DFT results

When Ir10NiAg (space group I4/mmm) is calculated with DFT-PBEsol, the density of states within about 0.4 eV of the Fermi level is 1.026 states/eV per atom, the shear modulus (Hill average) is 183.6 GPa, the Young's modulus (Hill average) is 464.4 GPa, the highest zone-centre vibration of the computed cell is 226.7 cm⁻¹, the energy of mixing from Ir5Ni and Ir5Ag in the P4/mmm structure is 35.31 meV/atom and the Poisson's ratio (Hill average) is 0.265. We ran DFT-r2SCAN on Ir2CdAl (space group P4/mmm) (same cell size and shape as Ir2ZnAl) (remark: doubtful) and found that its mean Fermi velocity is 8.822 10⁵ m/s. We ran BEEF-vdW on Mo2RhNi (space group Pmmm) and found that its formation energy is -0.07 eV/atom. When Ta2GaC MAX phase (space group P63/mmc) (+1.2% uniaxial strain along [1-100]) is calculated with DFT (LDA), the computed band gap is 0.00 eV. We ran DFT-PBEsol on HgGeF6 (space group R-3) and found that its shear modulus (Hill average) is 11.99 GPa, its Young's modulus (Hill average) is 30.38 GPa, its elastic constant C11 is 34.63 GPa, its elastic constant C12 is 5.86 GPa and its elastic constant C13 is 19.77 GPa. When SrBi2ZrO6 (space group R3) (at 4 GPa) is calculated with DFT-r2SCAN (remark: without LO-TO splitting), the highest zone-center phonon is 634 cm-1. When ordered Rb0.5Li0.5O (space group P63/mmc) is calculated with DFT-r2SCAN, the lowest optical phonon at the zone centre (negative if imaginary) is -119.7 cm⁻¹, the mean electronic relative permittivity is 2.766, the long-wavelength refractive index (mean over directions) is 1.663 and the birefringence (extraordinary less ordinary index) is 0.178. When Fe3Ga (space group Immm) (uniaxial strain ∥ [010]: +2%) is calculated with DFT-r2SCAN, the volume is 12.3 Å³/atom. As measured, unstrained Fe3Ga (Pm-3m) has a volume of 12.45 Å³/atom (diffraction). When Mg2SeTe (space group R-3m) is calculated with LAK, the volume is 23.9 Å³/atom. We ran DFT-r2SCAN on Al3PAs2 (space group P3m1) (uniaxial strain ∥ [1-100]: -1%) and found that its lattice constant a is 3.939 Å, its lattice constant c is 9.729 Å, its density is 3.304 g/cm³, its mean distance to the nearest neighbour is 2.405 Å, its shortest distance from As to its first shell of neighbours is 2.430 Å and its longest distance from As to its first shell of neighbours is 2.456 Å. When In2Al2AsP3 (space group P-4m2) is calculated with DFT-PBEsol, the formation energy is -0.34 eV/atom. When Mo4N3 (space group I4/mmm) (on the lattice of Nb4N3) is calculated with DFT-PBEsol, the computed band gap is 0.00 eV. When CsCd4P3 (space group P4/mmm) is calculated with DFT-PBEsol, the hole mass (harmonic mean over directions) is 0.197 m_e, the shear modulus (Hill average) is 18.00 GPa, the Young's modulus (Hill average) is 45.79 GPa, the elastic constant C11 is 84.75 GPa and the elastic constant C12 is 18.39 GPa. We ran DFT-r2SCAN on AgInAt4 (space group I-4) and found that its volume is 46.2 Å³/atom. When Zr2VCN2 (space group Cm) is calculated with PET-OMat-S (machine-learned potential), the lowest optical phonon at the zone centre (negative if imaginary) is 167.4 cm⁻¹. We ran PET-OMat-S (machine-learned potential) on Sc4Zr2Bi2ON (space group I4/mmm) and found that its volume is 18.6 Å³/atom. We ran PET-OMAD-S (machine-learned potential) on Sr3CaAu2Sb2 (space group P-4m2) and found that its bulk modulus is 43 GPa. When SnS2 (space group I-42d) is calculated with DFT-PBEsol, the formation energy is -0.33 eV/atom. In experiments on SnS2 (P-3m1), the formation enthalpy is -167 kJ/mol (298 K). When AlAs is calculated with DFT (LDA), the volume is 22.4 Å³/atom. When AlAs (F-43m) is measured, the volume is 22.67 Å³/atom (diffraction). We ran MS0 on RbTlI2O6 (space group Pm) and found that its volume is 18.8 Å³/atom. We ran r2SCAN-L on Li2PtSb (space group F-43m) and found that its density of states within about 0.2 eV of the Fermi level is 0.314 states/eV per atom and its mean Fermi velocity is 7.979 10⁵ m/s. We ran RS-DDH+SOC on TlAgCd2F4Cl2 (space group I4mm) (pressurized to 1 GPa) and found that its computed smallest direct gap is 5.621 eV. We ran QSGW on h-BN (space group P63/mmc) (under +2.4% shear between [11-20] and [0001]) (remark: doubtful: the step to a band edge, which was taken from another method's bands, may not hold here) and found that its computed band gap is 6.84 eV. Experimentally, unstrained BN (hexagonal, P63/mmc) has a band gap of 6.4 eV (approximate). When ZrPd2Sn (space group P63/mmc) is calculated with DFT-HSE06, the computed band gap is 0.00 eV.